Simulation summary

[r²SCAN+rVV10] cubic MnHg3Se4 [P-43m, cubic], +0.5% isotropic strain within the (111) plane: calculated band gap = 0.00 eV
[GGA-PBEsol] tetragonal CsCuF4 [P4/mmm, tetragonal]: formation energy = -1.94 eV per atom
[r²SCAN] Cu2O [P42/mnm]: volume = 11.3 Å³ per atom; vs observed: Cu2O (Pn-3m): volume 12.97 Å³/atom (diffraction)
[AM05] cubic TiAg [Pm-3m, cubic], in the unit cell of TiRu: density of states within about 0.2 eV of the Fermi level = 1.508 states/eV per atom, mean Fermi velocity = 2.727 10⁵ m/s, spin polarisation near the Fermi level = 6.20 %, elastic constant C11 = 218.8 GPa, elastic constant C12 = 263.9 GPa, elastic constant C44 = 94.77 GPa
[r²SCAN] tetragonal ordered Cs0.5K0.5CaP [P4mm, tetragonal]: formation energy = -0.96 eV per atom
[MS-B86bl] rhombohedral LiTiPb2O6 [R3, rhombohedral]: density of states within about 0.2 eV of the Fermi level = 0.272 states/eV per atom
[r²SCAN] rhombohedral ordered Sn1.5GeSi0.5N4 [R3m, rhombohedral], under uniaxial strain of -0.5% in the [1-100] direction: volume = 11.2 Å³ per atom
[MACE-MPA-0 (machine-learned potential)] rhombohedral Ba2SrIn3Si3H3 [R3, rhombohedral]: bulk modulus = 45 GPa
[MACE-MPA-0 (machine-learned potential)] rhombohedral KCd2Mg2As3 [R-3m, rhombohedral]: shear modulus (Hill average) = 15.09 GPa, Young's modulus (Hill average) = 39.24 GPa, elastic constant C11 = 62.33 GPa, elastic constant C12 = 32.46 GPa, elastic constant C13 = 19.48 GPa, elastic constant C33 = 39.77 GPa
[HSE] trigonal Pb5SnSe6 [P-3m1, trigonal], under uniaxial strain of +2% in the [0001] direction: lattice constant a = 4.316 Å, lattice constant c = 21.72 Å, density = 7.717 g/cm³, mean distance to the nearest neighbour = 3.074 Å, shortest distance from Sn to its first shell of neighbours = 3.032 Å, longest distance from Sn to its first shell of neighbours = 3.032 Å
[GGA-PBEsol] trigonal LaNiO6Br [P312, trigonal] (remark: not the ground state; doubtful: two programs disagree under PBEsol): lowest optical phonon at the zone centre (negative if imaginary) = 117.4 cm⁻¹
[optPBE-vdW] cubic Y2Ru2O7 [Fd-3m, cubic], -2% isotropic strain within the (001) plane: magnetic moment = 0.07 μB per atom
[r²SCAN] tetragonal LaCoPbN [P4/nmm, tetragonal]: density = 8.988 g/cm³, mean distance to the nearest neighbour = 2.384 Å, lattice constant a = 3.914 Å, lattice constant c = 10.11 Å, mean distance from the Pb site to its first shell of neighbours = 2.345 Å
[r²SCAN] 3R-ScCuO2, +1.5% isotropic strain within the (0001) plane: volume = 13.1 Å³ per atom; vs observed: unstrained ScCuO2 (R-3m): volume 12.75 Å³/atom (diffraction)
[HSE] trigonal MoRuIrO6 [P3m1, trigonal], -1.2% isotropic strain within the (0001) plane: calculated band gap = 0.00 eV
[rVV10] triclinic C7H5NO5 [P-1, triclinic], +1.5% isotropic strain within the (001) plane (remark: doubtful): electron effective mass = 3.48 electron masses
[r²SCAN] Ta4CrFe3 [I4/mmm], I4/mmm order with 50% unlike pairs (remark: doubtful): volume = 14.3 Å³ per atom
[rMS-RPBEl] Ta2WCo5 [Pmmm] (remark: doubtful: it includes the strain energy of another functional's geometry): formation energy = -0.10 eV per atom
[LDA] hexagonal Cu2Ga2S5 [P63/mmc, hexagonal]: density of states within about 0.4 eV of the Fermi level = 0.460 states/eV per atom
[GGA-PBEsol] Pb3CdSSe3 [Imm2]: calculated band gap = 0.78 eV
[MACE-MPA-0 (machine-learned potential)] hexagonal Sc5Ni [P63/mmc, hexagonal]: formation energy = -0.03 eV per atom
[MACE-MPA-0 (machine-learned potential)] post-perovskite MgGeO3 [Cmcm]: formation energy = -2.14 eV per atom; vs observed: MgGeO3 (phase not stated): formation enthalpy -1208.3 kJ/mol (298 K)
[r²SCANh] wurtzite-stannite Cu2ZnSiSe4, -1% isotropic strain within the (010) plane: calculated band gap = 1.67 eV; vs observed: unstrained Cu2ZnSiSe4 (orthorhombic, wurtzite-derived, Pmn21): band gap 2.2 eV
[LDA] tetragonal ordered Ta0.8Nb0.2Mo [P4/mmm, tetragonal], strained +2.25% in shear between [100] and [001]: density of states within about 0.2 eV of the Fermi level = 0.652 states/eV per atom
[SevenNet-0 (machine-learned potential)] rhombohedral Cs3In3P2 [R-3m, rhombohedral] (remark: doubtful: it relaxed to a cell whose proportions differ from the given one's by over 8%): bulk modulus = 16 GPa
[DD-PBE0] orthorhombic Mg2PN3 [Cmce, orthorhombic]: calculated smallest direct gap = 5.000 eV, median energy of the optical transitions = 10.63 eV
[LDA] orthorhombic CoPd2 [Immm, orthorhombic], +2.25% isotropic strain within the (001) plane: volume = 13.3 Å³ per atom
[MVS] rhombohedral ordered Sr0.5Ca0.5SO4 [R-3, rhombohedral], under uniaxial strain of -1.6% in the [0001] direction: hole mass (harmonic mean over directions) = 3.035 m_e
[MACE-MPA-0 (machine-learned potential)] MnFe4Pt3Co4 [Pmmm]: shear modulus (Hill average) = 81.72 GPa, Young's modulus (Hill average) = 212.5 GPa, Poisson's ratio (Hill average) = 0.300, longitudinal speed of sound in a polycrystal = 4.923 km/s, transverse speed of sound in a polycrystal = 2.631 km/s, elastic Debye temperature = 373.2 K
[r²SCAN] RuNiAl [P3m1]: magnetic moment = 0.21 μB per atom
[r²SCAN] Mn2Mo3Pt2Ni3 [P4/mmm], +2% biaxial strain in the (110) plane (remark: doubtful): volume = 13.9 Å³ per atom
[HSE] monoclinic La3AsS3 [P21/m, monoclinic], under uniaxial strain of +1.6% in the [001] direction: calculated smallest direct gap = 0.845 eV, energy relative to the unstrained cell = 1.712 meV/atom, uniaxial stress, positive in tension = 1.174 GPa